We ran r2SCAN on InAlGa2N3P (space group Pm) and found that its mean atomic volume is 14.2 Å^3/atom.
We ran PBE+U on La2Cr2SiO9 (space group C2/m) and found that its mean atomic volume is 12.3 Å^3/atom.
We ran PBE+D3(BJ) on NbWMo2Se8 (space group Imm2) and found that its mean atomic volume is 20.0 Å^3/atom.
We ran rev-vdW-DF2 on Pb2Pd (space group I4/mmm) and found that its mean atomic volume is 24.5 Å^3/atom. Experimentally, Pb2Pd (I4/mcm) has a volume of 22.95 Å³/atom (diffraction).
When ordered Hf0.5Zr0.5NbO4 (space group P2/m) (+1.5% axial strain in the [010] direction) is calculated with PBE, the mean atomic volume is 10.8 Å^3/atom.
We ran PBEsol on Sc5AlIn2N8 (space group P2) (-2.25% biaxial strain in the (001) plane) and found that its mean atomic volume is 10.8 Å^3/atom.
When ordered AgZn0.5Hg0.5AsS3 (space group P1) is calculated with PBEsol, the mean atomic volume is 20.9 Å^3/atom.
When LiCl (space group Fm-3m) (at 3 GPa) is calculated with LDA, the mean atomic volume is 14.5 Å^3/atom. In experiments on LiCl (Fm-3m) at ambient pressure, the volume is 17.00 Å³/atom (diffraction).
When Nb2Se5 (space group I4/mmm) is calculated with PBE, the mean atomic volume is 40.3 Å^3/atom.
When TaTiO4 (space group Cmmm) (+1.5% biaxial strain in the (100) plane) is calculated with MACE-MPA-0 (machine-learned potential), the mean atomic volume is 11.7 Å^3/atom.
We ran CHGNet 0.3.0 (machine-learned potential) on AsTe (space group Fm-3m) and found that its mean atomic volume is 26.0 Å^3/atom.
We ran PBE on AgInBr2 (space group P-3m1) and found that its mean atomic volume is 30.3 Å^3/atom.
When Fe3NiB4 (space group Cm) is calculated with PBE, the mean atomic volume is 8.0 Å^3/atom.
When ordered CdS0.5Se0.5 (space group P4/mmm) is calculated with PBEsol, the mean atomic volume is 21.1 Å^3/atom.
We ran PET-OMat-S (machine-learned potential) on SrCuNiAs2 (space group I-4m2) and found that its mean atomic volume is 18.3 Å^3/atom.
When AgVS3 (space group R3c) is calculated with MACE-MPA-0 (machine-learned potential), the mean atomic volume is 18.7 Å^3/atom.
We ran PBEsol on Sr2Co2O5 (space group P4/mmm) (FM) and found that its mean atomic volume is 11.9 Å^3/atom. In experiments on Sr2Co2O5 (Ima2), the volume is 13.36 Å³/atom (diffraction).
When hexagonal-diamond Ge (space group P63/mmc) is calculated with Tersoff (force field), the mean atomic volume is 22.6 Å^3/atom. In the lab, Ge (Fd-3m) shows a volume of 22.63 Å³/atom (diffraction).
We ran PBEsol on rhombohedral Sb (space group R-3m) and found that its mean atomic volume is 29.9 Å^3/atom. Experiment gives it a volume of 30.14 Å³/atom (diffraction).
We ran EAM (force field) on AgAl3 (space group Pm-3m) and found that its mean atomic volume is 16.7 Å^3/atom.
When In2ClI (space group Amm2) (-1.5% uniaxial strain along [010]) is calculated with rev-vdW-DF2, the mean atomic volume is 33.6 Å^3/atom.
When Mg14ZnSn (space group Amm2) is calculated with PBE, the mean atomic volume is 22.4 Å^3/atom.
We ran r2SCAN on Li13Sn5 (space group P-3m1) (at 9 GPa) and found that its mean atomic volume is 14.8 Å^3/atom. When Li13Sn5 (P-3m1) at ambient pressure is measured, the volume is 18.20 Å³/atom (diffraction).
We ran PBE on hexagonal Ni2In (space group P63/mmc) (pressurized to 16 GPa) and found that its mean atomic volume is 12.9 Å^3/atom. In experiments on Ni2In (P63/mmc) at ambient pressure, the volume is 12.97 Å³/atom (diffraction).